DFT results

| Formula | Theory | Orientation-averaged shear modulus G [GPa] | Isotropic modulus of elasticity E [GPa] | Isotropic Poisson's ratio | Elastic stiffness constant C11 [GPa] | Elastic stiffness constant C12 [GPa] | Elastic stiffness constant C13 [GPa] | measured |
|---|---|---|---|---|---|---|---|---|
| NaCl-type CsF | SCAN | 11.2 | 29.6 | 0.321 | 54.7 | 14.1 | 14.1 | shear modulus = 9.61 GPa (NaCl structure, polycrystal, 298 K, Voigt-Reuss-Hill average of single-crystal constants, from single-crystal elastic constants), Young's modulus = 25.41 GPa (NaCl structure, polycrystal, 298 K, Voigt-Reuss-Hill average of single-crystal constants, from single-crystal elastic constants), Poisson's ratio = 0.318 (Voigt-Reuss-Hill average of Haussühl's measured elastic constants), C11 = 44.06 GPa (NaCl structure), C12 = 13.8 GPa (NaCl structure, single crystal, 298 K, adiabatic, ultrasonic) |